DFT results

With GGA-PBEsol, we obtain for brownmillerite Sr$_{2}$In$_{2}$O$_{5}$ (-0.8% uniaxial strain along [100]) (remark: doubtful) a mean high-frequency relative permittivity of 4.317 and an orientationally averaged refractive index in the long-wavelength limit of 2.078. With GGA-PBEsol, we obtain for BaIn$_{2}$TeSe$_{3}$ (space group C2) a mean high-frequency relative permittivity of 7.455 and an orientationally averaged refractive index in the long-wavelength limit of 2.730. With AK13, we obtain for K$_{2}$SrTa$_{2}$O$_{7}$ (space group I4/mmm) (at 12 GPa) a mean high-frequency relative permittivity of 3.781, an orientationally averaged refractive index in the long-wavelength limit of 1.944 and an optical anisotropy Δn (n$_{e}$ − n$_{o}$) of -0.094. Calculations on KRbRuS$_{2}$Cl$_{4}$ (space group I-4m2) with DFT-LDA (remark: doubtful) yield a mean high-frequency relative permittivity of 7.636 and an orientationally averaged refractive index in the long-wavelength limit of 2.763. Calculations on BaHN (space group Pnma) with GGA-PBEsol (remark: doubtful) yield a mean high-frequency relative permittivity of 5.040 and an orientationally averaged refractive index in the long-wavelength limit of 2.245. With r2SCAN meta-GGA, we obtain for Fr$_{2}$Na$_{3}$I$_{2}$Cl$_{3}$ (space group Cm) a mean high-frequency relative permittivity of 2.654 and an orientationally averaged refractive index in the long-wavelength limit of 1.629. With GGA-PBEsol, we obtain for SnSi$_{3}$S$_{8}$ (space group P-4) a mean high-frequency relative permittivity of 5.693, a Tr(κ$_{L}$)/3 at room temperature of 3.746 W m-1 K-1, an in-plane (⊥ c) lattice thermal conductivity at room temperature of 3.939 W m-1 K-1, a c-axis component of the lattice thermal conductivity tensor at room temperature of 3.359 W m-1 K-1, a mean κ$_{lat}$ of the monoisotopic crystal at room temperature of 3.791 W m-1 K-1 and an orientationally averaged refractive index in the long-wavelength limit of 2.386. Measurements on LaAlO3 (R-3c) find an electronic permittivity of 4.51 (perovskite, single crystal, FTIR reflectivity with factorized TO-LO fit) and a refractive index of 2 (single crystal, at 611 nm). With r²SCAN+D3(BJ), we obtain for rhombohedral LAO a mean high-frequency relative permittivity of 4.405, an orientationally averaged refractive index in the long-wavelength limit of 2.099 and an optical anisotropy Δn (n$_{e}$ − n$_{o}$) of -0.011. Calculations on Al$_{2}$BP$_{2}$As (space group I-4m2) with GGA-PBEsol (remark: doubtful) yield a mean high-frequency relative permittivity of 10.38 and an orientationally averaged refractive index in the long-wavelength limit of 3.223. With r2SCAN meta-GGA, we obtain for LiLuSiCO$_{6}$ (space group R3) a mean high-frequency relative permittivity of 2.958, an orientationally averaged refractive index in the long-wavelength limit of 1.720 and an optical anisotropy Δn (n$_{e}$ − n$_{o}$) of -0.136. Calculations on K2Na2MgZn3P4 (space group Fmm2) with r2SCAN meta-GGA yield a mean high-frequency relative permittivity of 7.043 and an orientationally averaged refractive index in the long-wavelength limit of 2.654. Calculations on Cu$_{2}$SiS$_{3}$ (space group Cmc2$_{1}$) with r²SCAN+D3(BJ) yield a mean high-frequency relative permittivity of 7.817 and an orientationally averaged refractive index in the long-wavelength limit of 2.796.